Simulation summary

orthorhombic Fe2PtNi (space group Pmmm), (110) facet, 4.3 Å thick film by WC -> theoretical electronic band gap 0.00 eV
monoclinic aluminum tantalate (AlTaO4) (space group C2/m) by HSE03 -> theoretical electronic band gap 5.50 eV
SiO2 (space group C2221), (110) surface, 4.4 Å film by DFT-r2SCAN -> theoretical electronic band gap 6.40 eV; vs measured: bulk SiO2 (phase not stated): band gap = 9.0 eV (300 K)
Mg2ZnSi2 (space group P2/c), (001) surface, 10.0 Å film by DFT-PBEsol -> theoretical electronic band gap 0.00 eV
rhombohedral bismuth triiodide (space group R-3) by r2SCAN+D3(BJ) -> theoretical electronic band gap 2.68 eV; vs measured: band gap = 1.7 eV (direct)
tetragonal GaPSe4 (space group I-4), (100) facet, 12.0 Å thick film by DFT-PBE -> theoretical electronic band gap 1.32 eV
WSeS (space group C2/m) by PBE0@PBE -> theoretical electronic band gap 1.95 eV; vs measured: WSeS (P3m1): optical gap = 1.9 eV (film, 1 layer, 0 K, photoluminescence)
trigonal vanadium disulfide (VS2) (space group P-3m1), atomically thin sheet, 5 monolayers by PBE+D3(BJ) -> theoretical electronic band gap 0.00 eV
tetragonal Li4SrN2 (space group I41/amd), (110) facet, 6.7 Å thick film by WC -> theoretical electronic band gap 0.00 eV
monoclinic Sn3Ge3SeS2Te3 (space group Cm), (010) facet, 18.6 Å thick film by HSE06@PBE -> theoretical electronic band gap 0.78 eV
CrB-type calcium monosilicide (space group Cmcm), (001) facet, 11.7 Å thick film by optB88-vdW -> theoretical electronic band gap 0.00 eV
orthorhombic In2AlAsSb2 (space group Imm2), (010) facet, 13.2 Å thick film by HSE06@PBE -> theoretical electronic band gap 0.96 eV